First-principles data

## calcium antimonide (CaSb2) (space group Pnma)
HSE results
calculated E_gap: 0.00 eV
experiment: CaSb2 (P21/m): band gap = 0 eV (a metal, no gap)